First-principles data

* ordered NiGe0.5Si0.5 [Pmc2_1]: DFT (PBE) (remark: doubtful: it includes the strain energy of another functional's geometry) formation energy -0.32 eV atom⁻¹
* ordered Zr0.5Ti0.5O2 [Pmn2_1]: SevenNet-l3i5 (machine-learned potential) formation energy -3.12 eV atom⁻¹ [measured: ZrTiO4 (alloy, Pbcn): formation enthalpy -2024 kJ/mol (298.15 K, oxide-melt solution calorimetry)]
* Zr6CN5 [C2/m]: WC (remark: doubtful: it includes the strain energy of another functional's geometry) formation energy -2.00 eV atom⁻¹
* NbBiK2O6 [Fm-3m]: PW91 (remark: doubtful: it includes the strain energy of another functional's geometry) formation energy -1.82 eV atom⁻¹
* BAlN2 [Pmn2_1]: DFT (r2SCAN) (remark: doubtful: it includes the strain energy of another functional's geometry) formation energy -1.15 eV atom⁻¹
* ordered In0.625Ga0.125Al0.25P0.75Sb0.25 [Fmm2]: DFT (r2SCAN) formation energy -0.38 eV atom⁻¹
* Si5GeN8 [Pm]: MACE-MPA-0+D3(BJ) (machine-learned potential) formation energy -1.10 eV atom⁻¹
* GeBiSbTe4 [C2/m]: MACE-MPA-0 (machine-learned potential) (remark: doubtful: it includes the strain energy of another functional's geometry) formation energy -0.18 eV atom⁻¹
* ordered ZnSn0.25Ge0.25Si0.5N2 [P1]: PET-MAD-S 1.6 (machine-learned potential) formation energy -0.59 eV atom⁻¹
* MoTiN [I-4m2]: DFT (PBEsol) formation energy -0.97 eV atom⁻¹
* ordered Zr0.4Ti0.6N [C2/m]: DFT (PBEsol) formation energy -1.90 eV atom⁻¹
* Ga2B2SbP3 [Fmm2]: DFT (PBE) formation energy -0.03 eV atom⁻¹
* orthorhombic NiGe [Pnma]: DFT (PBEsol) formation energy -0.37 eV atom⁻¹
* AlGa4N3P2 [R3m]: DFT (PBEsol) formation energy -0.42 eV atom⁻¹
* LaYAl2O6 [R32]: DFT (PBEsol) formation energy -3.35 eV atom⁻¹
* Ta2ScLaO8 [I-4]: DFT (PBE) (remark: doubtful: it includes the strain energy of another functional's geometry) formation energy -3.09 eV atom⁻¹